DFT (PBEsol) gives the potassium nitride KN3 [P4/mmm] (remark: without LO-TO splitting) a highest Γ-point phonon frequency of 2212 cm-1. Experiment gives KN3 (I4/mcm) a highest zone-centre phonon of 2030 cm⁻¹ (powder, IR spectroscopy).